Computed values

According to GGA-PBE, orthorhombic LaSnBi in Cmcm, No. 63 has a volume per atom of 31.6 Å³ per atom.

At the r2SCAN+rVV10 level, orthorhombic BaZnH in Cmcm, No. 63 shows a volume per atom of 25.2 Å³ per atom.

At the r²SCAN level, SrZn2Si2 in I4/mmm shows a volume per atom of 19.0 Å³ per atom.

According to r²SCAN, trigonal Lu₂ScIr₃ in P3̄m1, No. 164 has a volume per atom of 17.9 Å³ per atom.

According to r2SCAN+rVV10, hexagonal Ni₃CdIn₂ in P6/mmm, No. 191 has a volume per atom of 16.8 Å³ per atom.

According to r²SCAN, cubic Li₂RhAs in F4̄3m, No. 216 has a volume per atom of 13.0 Å³ per atom.

At the r2SCAN+rVV10 level, orthorhombic Ag₂InS₂I in Cmc2₁, No. 36 shows a volume per atom of 27.0 Å³ per atom.

According to r²SCAN, orthorhombic VS₂ in Ibam, No. 72 has a volume per atom of 27.4 Å³ per atom.

At the r2SCAN+rVV10 level, Au3TaTe4 in I-42m shows a volume per atom of 30.3 Å³ per atom.

According to r2SCAN+rVV10, cubic Cs₂KVF₆ in Fm3̄m, No. 225 has a volume per atom of 18.0 Å³ per atom. As measured, it has a volume of 18.51 Å³/atom (diffraction).

At the r2SCAN+rVV10 level, rhombohedral BaTeCl₆ in R3̄, No. 148 shows a volume per atom of 30.5 Å³ per atom.

According to r²SCAN, BaMg2As2 in I4/mmm has a volume per atom of 25.9 Å³ per atom.

According to r2SCAN+rVV10, orthorhombic TlCu₃Te₃ in Immm, No. 71 has a volume per atom of 25.2 Å³ per atom.

According to r2SCAN+U, perovskite TlNiO₃ has a volume per atom of 10.7 Å³ per atom. When it is measured, the volume is 10.66 Å³/atom (diffraction).

According to r2SCAN+rVV10, cubic Cs₂AgLaCl₆ in Fm3̄m, No. 225 has a volume per atom of 32.2 Å³ per atom.

According to HSE, monoclinic Sr₂BiNbO₆ in Pc, No. 7 has a volume per atom of 14.9 Å³ per atom.

According to r2SCAN+rVV10, orthorhombic GaOBr in Pca2₁, No. 29 has a volume per atom of 21.1 Å³ per atom.

According to GGA-PBEsol, orthorhombic YNiSi₂ in Cmcm, No. 63 has a volume per atom of 15.8 Å³ per atom.

At the r2SCAN+rVV10 level, Ca4BiAsI2 in R-3m shows a volume per atom of 32.7 Å³ per atom.

According to r2SCAN+rVV10, cubic TiNb₂Cd in F4̄3m, No. 216 has a volume per atom of 18.0 Å³ per atom.

According to r2SCAN+rVV10, tetragonal LuAgTe₂ in P4̄2₁m, No. 113 has a volume per atom of 28.1 Å³ per atom.

At the r2SCAN+rVV10 level, α-Ta₅Si₃ shows a volume per atom of 15.7 Å³ per atom. Experimentally, it has a volume of 15.76 Å³/atom (diffraction).

According to r2SCAN+rVV10, monoclinic MgGa₂Br₈ in C2/m, No. 12 has a volume per atom of 30.6 Å³ per atom.

At the r²SCAN level, trigonal CaBe₂P₂ in P3̄m1, No. 164 shows a volume per atom of 16.0 Å³ per atom.